Calculated properties

- ScFe4Ga (F-43m, No. 216), tetrahedral magnetic structure: WC density of states within about 0.2 eV of the Fermi level 1.112 states/eV per atom, largest spin moment on one atom 1.314 μB, energy relative to the parallel start 153.0 meV per Fe atom
- marcasite FeS2, -1.2% uniaxial strain parallel to [010]: optB88-vdW mean electron mass 1.46 m_e
- ordered FrBr0.2Cl0.2I0.6 (P1, No. 1), ordered, space group P1, 40% unlike pairs: r²SCAN density 4.741 g/cm³, mean distance to the nearest neighbour 3.743 Å, lattice constant a 9.392 Å, lattice constant b 10.85 Å, lattice constant c 12.13 Å
- Sc2LiAgS4 (Ima2, No. 46): r²SCAN volume 18.8 Å³/atom
- In2AlAs3 (Cm, No. 8): HSE06@PBE theoretical smallest direct gap 1.044 eV
- AgInSTe (R3m, No. 160): r²SCAN (remark: doubtful) mean Fermi velocity 2.826 10⁵ m/s
- ordered Tl2Se2.5Te0.5 (I4/m, No. 87): SevenNet-l3i5 (machine-learned potential) (remark: without LO-TO splitting) top optical phonon 134 cm-1
- Ni3Tl2Se2 (R-3m, No. 166): PBEsol+DMFT largest lasting moment of a d shell in the paramagnet 0.139 μB, largest instantaneous moment of a d shell 0.994 μB, mass enhancement of the quasiparticles 1.487
- PtRh4 (I4/m, No. 87): r²SCAN elastic constant C33 432.2 GPa, elastic constant C44 179.1 GPa, Poisson's ratio (Hill average) 0.275, longitudinal speed of sound in a polycrystal 5.778 km/s, transverse speed of sound in a polycrystal 3.222 km/s, elastic Debye temperature 442.8 K
- Ba2Ir3O8 (C2/m, No. 12): MACE-MPA-0 (machine-learned potential) lowest optical phonon at the zone centre (negative if imaginary) 77.35 cm⁻¹
- ZrTiCo2 (Fm-3m), -2.4% biaxial strain in the (111) plane: N12 net moment 0.00 μB/atom
- Ru6Al4CuNi (P3m1, No. 156), in the Ru6Co4CuNi lattice: PBEsol density of states within about 0.4 eV of the Fermi level 0.627 states/eV per atom
- ordered Mg0.5Zn0.25Cd0.25O (P1, No. 1), chemically ordered, Cm: RPA@r2SCAN energy relative to the C2/m order 3.311 meV/atom
- CH4N2O (Pnma, No. 62), pressurized to 4 GPa: HSE06+D3 (remark: doubtful: two programs disagree under rVV10) lattice constant a 6.710 Å, lattice constant b 7.106 Å, change in volume -15.69 %
- BaSc2Te4O12 (P-1, No. 2): PBEsol energy of formation -2.02 eV/atom
- Sc8AsP5Te2 (Immm, No. 71): SevenNet-l3i5 (machine-learned potential) bulk modulus 83 GPa
- ZrNbPd12Sb2 (I4/mmm, No. 139), +1.6% uniaxial strain parallel to [100]: r²SCAN theoretical band gap 0.00 eV
- LiAg2SbSe4 (I-4): SOGGA (remark: doubtful: the gap is so narrow that the bands may be crossed or inverted) theoretical band gap 0.14 eV
- ordered Cd0.6Zn0.4S0.2Te0.8 (Cm, No. 8), pressurized to 2 GPa: r²SCAN theoretical smallest direct gap 1.321 eV
- 4H-ZnS: v2-sregTM onset of strong absorption (10 per μm) 3.852 eV, reflectance at 589 nm 19.91 %, refractive index at 589 nm 2.611, extinction coefficient at 589 nm 0.000, refractive index at 193 nm 2.462, extinction coefficient at 193 nm 2.175; vs lab value: ZnS (phase not stated): refractive index = 2.4 (Ag-activated)
- KRbLiHgF6 (P42/mmc, No. 131): r2SCAN-L (remark: doubtful: it includes the strain energy of another functional's geometry) energy relative to the F-43m order -0.996 meV/atom
- Cu2ZnGeSe4 (Ama2, No. 40): r²SCAN energy of formation -0.44 eV/atom
- Ta4Mo3 (C2/m, No. 12): r²SCAN shortest distance from Mo to another atom 2.732 Å
- Ta2VO6 (P42/mnm), -1% biaxial strain in the (100) plane: mBEEF (remark: not the ground state) volume 11.5 Å³/atom; vs lab value: unstrained Ta2VO6 (P42/mnm): volume = 11.05 Å³/atom (diffraction)